DFT results

1. clinoenstatite (MgSiO3) (space group P21/c), -1.6% biaxial strain in the (010) plane: PBEsol directionally averaged hole effective mass (harmonic mean) 5.545 m_0, E_strain 4.108 meV atom⁻¹, average in-plane stress (σxx + σyy)/2 (tensile > 0) -4.003 GPa
2. CuIn3 (space group I4/mmm), on the lattice of AgIn3: PBEsol computed E_gap 0.0 eV
3. ZnMnTe2 (space group Cm): PET-OMat-S+D3(BJ) (machine-learned potential) Debye characteristic temperature from elastic data 163.7 K
4. SrLa3As3S (space group P-6m2): HSE06 computed E_gap 1.1 eV
5. tungsten phosphide (WP) (space group P-6m2): r²SCAN Debye characteristic temperature from elastic data 483.5 K [observed: WP (Pnma): Debye temperature = 472 K (single crystal, calorimetric, low-temperature specific heat)]
6. Ga3ScO6 (space group R-3), ordered R-3 structure with 50% unlike-atom pairs: GFN1-xTB (tight binding) mean atomic volume 10 Å^3/atom
7. ordered InGa0.5Al0.5O3 (space group P-6m2): r²SCAN computed E_gap 2.5 eV
8. W3Ge2Si4 (space group Cm), biaxially strained by +0.75% in the (001) plane: r²SCAN mean atomic volume 14 Å^3/atom